Simulation summary

| crystal | symmetry | method | remark | result | experiment |
|---|---|---|---|---|---|
| γ′-AlNi₃ | Pm3̄m, no. 221 | BLYP | - | spin moment of Ni 0.27 μB | ordered moment = 0.075 μB (cubic Cu3Au type (L1_2), for Ni, magnetisation) |
| L12 Pt₃Sc | Pm3̄m, no. 221 | HSE06+D3 | - | volume 14.9 Å³ per atom | volume = 15.45 Å³/atom (diffraction) |
| Bi₂O₆W | Pca2₁, no. 29 | revTPSS | - | computed band gap 2.15 eV | - |
| CeCu₂Si₂ | I4/mmm, no. 139 | vdW-DF2 | - | lattice constant a 4.219 Å; lattice constant c 10.165 Å | a = 4.092, c = 9.91 Å (198 K, diffraction) |
| antifluorite GeMg₂ | - | r²SCAN0 | - | computed band gap 1.28 eV | band gap = 0.54 eV (antifluorite, 298 K, indirect) |
| MoO₇SeZn₂ | P2₁, no. 4 | GGA-PBEsol | - | energy of formation -1.52 eV per atom | - |
| Fe₂P | P6̄2m, no. 189 | r²SCAN0 | in its own antiferromagnetic order | net moment 0.00 μB per atom | saturation moment per atom = 0.9567 μB (hexagonal Fe2P type, magnetisation) |
| brucite (H₂MgO₂) | - | rev-vdW-DF2 | - | lattice constant a 3.166 Å; lattice constant c 4.681 Å | a = 3.12, c = 4.73 Å (CdI2 type (C6)) |